Computed values

With PBE+D3(BJ), we obtain for a 2D slab of BiSbTe3 [#12] (1 monolayer) an ionisation energy of 5.10 eV.
With PBEsol, we obtain for a (001) film of TiO2 (about 14 Å thick, with Se for the outermost O) an ionisation energy of 6.66 eV.
With LDA, we obtain for a 2D slab of W2Mo2S5Se3 (remark: doubtful) an ionisation energy of 5.60 eV.
With HSE06@PBE, we obtain for a 2D slab of GaTe [#160] (4L) (remark: doubtful) an ionisation energy of 4.85 eV. In experiments on GaTe (C2/m), the ionisation energy is 4.95 eV.
Calculations on a GaP(110) slab (7.7 Å thick film) with revPBE yield an ionisation energy of 5.21 eV. Experiment gives it an ionisation energy of 6.01 eV ((110) face).
Calculations on a Na2ZnGeO4(010) slab [#12] (6.1 Å thick film) with HSE06@PBE yield an ionisation energy of 6.72 eV.
Calculations on a Mg5CdO6(100) slab [#12] (9.2 Å thick film) with PBE yield an ionisation energy of 4.43 eV.
With HSEsol, we obtain for the (11-20) surface of LaAgO2 [P63/mmc] (9.6 Å film) an ionisation energy of 4.92 eV.
With r²SCAN, we obtain for an Al2PAs(11-20) slab [#160] (4.0 Å thick film) an ionisation energy of 6.10 eV.
With HSE06@PBE, we obtain for a thortveitite-type Mg2As2O7(110) slab (5.2 Å thick film) an ionisation energy of 9.06 eV.
Calculations on a CdZn2SeTe2(11-20) slab [#156] (4.3 Å thick film) with HSE06 yield an ionisation energy of 6.05 eV.
Calculations on the (100) surface of Si3GeSn2 [Imm2] (4.1 Å film, hydrogen-capped) with PBE yield an ionisation energy of 4.84 eV.
With LDA, we obtain for a Zn2SeTe(11-20) slab [#156] (8.3 Å thick film) an ionisation energy of 5.57 eV.
Calculations on the neutral Cd vacancy (V(Cd)) in a sheet of CdBiO2Cl (periodic cell with 20 atoms) with RPBE+D3 (remark: doubtful) yield an ionisation energy of 6.33 eV.
With PBEsol, we obtain for the (010) surface of HfSiO4 [Cmmm] (9.8 Å film) an ionisation energy of 6.74 eV.
With r²SCAN, we obtain for an InGa5P3As3(10-10) slab [#157] (12.0 Å thick film) an ionisation energy of 5.41 eV.
With PBE, we obtain for a zinc-blende GaN(110) slab (9.7 Å thick film) an ionisation energy of 5.75 eV. Measurements on GaN (P63mc) find an ionisation energy of 7.5 eV (p-type; sum of electron affinity and band gap).
With r2SCAN+rVV10, we obtain for a thin film exposing the (110) face of InAs (~9 Å thick) an ionisation energy of 5.16 eV.
With HSE06, we obtain for a 2D slab of SnSb2S2Te2 [#160] (2L) (remark: doubtful: the step to a band edge, which was taken from another method's bands, may not hold here) an ionisation energy of 4.30 eV.
With HSE06, we obtain for the (110) surface of HfSiTe4 [Cmc21] (3.8 Å film) an ionisation energy of 5.59 eV.
Calculations on a CsCl-type CsI(110) slab [#221] (19.1 Å thick film) with PBE yield an ionisation energy of 4.93 eV. As measured, CsI (Pm-3m) has an ionisation energy of 6.4 eV (photoemission threshold).
Calculations on a sheet of gamma-GaSe [R3m] (3 layers) with r2SCAN+D3(BJ) yield an ionisation energy of 5.57 eV. Measurements on GaSe (phase not stated) find an ionisation energy of 5.4 eV.
With r²SCAN, we obtain for the (11-20) surface of SiGe [P3m1] (7.9 Å film, hydrogen-capped) an ionisation energy of 4.70 eV.
Calculations on a sheet of WMo2S6 [Cm] (1 layer) with PBE yield an ionisation energy of 5.85 eV.
Calculations on a 2D slab of InI [#63] (2L) with rev-vdW-DF2 yield an ionisation energy of 4.96 eV.
With HSE06@PBE, we obtain for a ZnO(10-10) slab (11.2 Å thick film) an ionisation energy of 7.34 eV. When it is measured, the ionisation energy is 7.82 eV ((10-10) face).
Calculations on a sheet of InSe [R3m] (3 layers) with HSE06 yield an ionisation energy of 5.87 eV.
With PBE0@PBE, we obtain for the (010) surface of Na2Bi2S3Te [Cm] (6.3 Å film) an ionisation energy of 5.45 eV.
With PBEsol, we obtain for a LiBiO3(11-20) slab [#167] (8.1 Å thick film) an ionisation energy of 7.20 eV.
With PBE+D3(BJ), we obtain for a sheet of MoSSe [Cm] (4 layers) (remark: doubtful) an ionisation energy of 5.10 eV.
With HSE06@PBE, we obtain for a sheet of ZrS2 [P-3m1] (5 layers) an ionisation energy of 6.77 eV. As measured, ZrS2 (P-3m1) has an ionisation energy of 6.9 eV (single crystal, (001) face, photoemission threshold).
Calculations on a 2D slab of BiSb3Te6 [#8] (1 monolayer) with PBE+D4 yield an ionisation energy of 4.19 eV.